BaAg₂VS₄ (#23), (010) facet, t_film = 7.0 Å / DFT-PBEsol / theoretical band gap 0.00 eV
MgHfSb (#129), (001) facet, t_film = 22.0 Å / HSE12 / theoretical band gap 0.00 eV
rock-salt VN (#225) / HSEsol / theoretical band gap 0.00 eV; vs lab value: band gap 0 eV (NaCl type, a metal, no gap)
WRh₂ (#141), (001) facet, t_film = 11.5 Å / hybrid DFT (HSE06) / theoretical band gap 0.00 eV
SrCa₈Bi₆ (#148), (0001) facet, t_film = 14.5 Å / HISS+SOC / theoretical band gap 1.30 eV
CoPd (P-3m1), (10-10) surface, 9.1 Å film / hybrid DFT (HSE06) / theoretical band gap 0.00 eV; vs lab value: bulk Pd0.5Co0.5 (alloy): band gap 0 eV (metallic, no gap)
NiF3, (11-20) film, about 10 Å thick, with Cl for the outermost F / hybrid DFT (HSE06) / theoretical band gap 1.21 eV
Ti₃Ru₂Au (#123), (101) facet, t_film = 11.6 Å / DFT-PBEsol / theoretical band gap 0.00 eV
AgMnSe2 (P-3m1), (10-10) surface, 13.0 Å film / DFT (r2SCAN) / theoretical band gap 0.00 eV
Ta2NbAsP2, (010) film, about 15 Å thick ({10-10} on the underlying hexagonal axes), with W for the outermost Ta / DFT-PBEsol / theoretical band gap 0.00 eV
ScPd5Ag2 (I4/mmm), (100) surface, 4.0 Å film / hybrid DFT (HSE06) / theoretical band gap 0.00 eV
Cs₂NaUCl₆ (#225) / hybrid DFT (HSE06) / theoretical band gap 2.81 eV
CoNi₂Al₂ (#139) / r2SCAN+rVV10 / theoretical band gap 0.00 eV
Ga₃BN₃P (#156), (11-20) facet, t_film = 6.4 Å / hybrid DFT (HSE06) / theoretical band gap 2.12 eV
RuPtNi3Al5 (P4mm), (110) surface, 6.3 Å film / hybrid DFT (HSE06) / theoretical band gap 0.00 eV
MgLu₂Ge₂ (#127), (100) facet, t_film = 14.1 Å / optB88-vdW / theoretical band gap 0.00 eV
hcp Ba (P63/mmc), (0001) surface, 10.7 Å film / DFT (LDA) / theoretical band gap 0.00 eV; vs lab value: bulk Ba (Im-3m): band gap 0 eV (a metal, no gap)
TiSnSe2Te2 (P2/m), sheet, 2 layers / HSE03+SOC / theoretical band gap 0.00 eV
Pt₂PdSe₆ (#162) / r2SCAN+D3(BJ) / theoretical band gap 0.00 eV
BaNi3Ga2 (P-1), (001) surface, 13.9 Å film / hybrid DFT (HSE06) / theoretical band gap 0.00 eV
CaMgAuAl (#12), (110) facet, t_film = 8.1 Å / hybrid DFT (HSE06) / theoretical band gap 0.00 eV
Zr₂PdNi₂, (100)-oriented film, roughly 10 angstroms thick, using the ordered phase's crystallographic axes, outermost nickel atoms replaced by copper / DFT-PBEsol / theoretical band gap 0.00 eV
Fe₃Co₃Ni (#42) / DFT-PBEsol / theoretical band gap 0.00 eV
Ba₃LaO₄ (#12), (010) facet, t_film = 9.4 Å / hybrid DFT (HSE06) / theoretical band gap 0.00 eV